{"compound": "zinc-blende ZnS (110)", "space_group": "F-43m", "system": "9.5-Å-thick slab", "method": "DFT (PBEsol)", "computed band gap [eV]": 2.40, "lab value": "bulk ZnS (sphalerite, F-43m): band gap = 3.6 eV"}
{"compound": "diamond cubic elemental silicon (110)", "system": "9.6 Å thick hydrogen-passivated film", "method": "DFT (PBEsol)", "computed band gap [eV]": 0.94, "lab value": "bulk Si (cubic, Fd-3m): band gap = 1.11 eV"}
{"compound": "orthorhombic Mg₂SnO₄ (magnesium orthostannate)", "space_group": "Pbam", "method": "PBE0@PBE", "computed band gap [eV]": 5.31}
{"compound": "TiWTe8", "space_group": "P422", "system": "(100) surface, 12.9 Å film", "method": "DFT (PBE)", "computed band gap [eV]": 0.00}
{"compound": "GaS", "space_group": "R3m", "method": "HSE06@PBE", "computed band gap [eV]": 2.22, "lab value": "GaS (3-layer polytype, R3m): band gap = 2.53 eV (nanostructure, optical)"}
{"compound": "SiC", "space_group": "Iba2", "method": "DFT (r2SCAN)", "computed band gap [eV]": 0.95, "lab value": "SiC (3C): band gap = 2.3 eV (indirect; same value listed for 0 K and room temperature)"}
{"compound": "pseudobrookite magnesium dititanate (001)", "system": "5.1-Å-thick slab", "method": "DFT (PBE)", "computed band gap [eV]": 2.72, "lab value": "bulk MgTi2O5 (Cmcm): band gap = 3.6 eV (298 K)"}
{"compound": "triclinic Sr₅P₃O₁₂", "space_group": "P-1", "method": "TPSS", "computed band gap [eV]": 0.00}
{"compound": "orthorhombic InScYN₃", "space_group": "Amm2", "method": "B3LYP", "computed band gap [eV]": 2.34}
{"compound": "monoclinic GaCsSe₃ (010)", "space_group": "P2₁/c", "system": "19.2-Å-thick slab", "method": "PBE0@PBE", "computed band gap [eV]": 3.52, "lab value": "GaCsSe3 (P21/c): optical gap = 2.17 eV (at an unstated temperature, by diffuse reflectance, on a powder)"}
{"compound": "GaSe (gallium(II) selenide)", "system": "two-dimensional (2D) nanosheet", "method": "PBE+D3(BJ)", "computed band gap [eV]": 2.17}
{"compound": "monoclinic As₄S₃Se₃", "space_group": "Cm", "system": "two-dimensional (2D) nanosheet, layer count 1", "method": "DFT (LDA)", "computed band gap [eV]": 0.92, "lab value": "bulk As4S3Se3 (amorphous): optical gap = 2.0 eV"}
{"compound": "W₄Te₅Se₃", "system": "two-dimensional (2D) nanosheet", "method": "DFT (PBEsol)", "computed band gap [eV]": 1.32}
{"compound": "rhombohedral Nb₂TaN₃", "space_group": "R32", "method": "rev-vdW-DF2", "computed band gap [eV]": 0.00}
{"compound": "rhombohedral SnGeSb₂", "space_group": "R3m", "method": "DFT (PBEsol)", "computed band gap [eV]": 0.00}
{"compound": "K2NiF4-type barium orthoplumbate", "method": "PBE0@PBE", "computed band gap [eV]": 3.18, "lab value": "band gap = 1.7 eV (tetragonal, powder)"}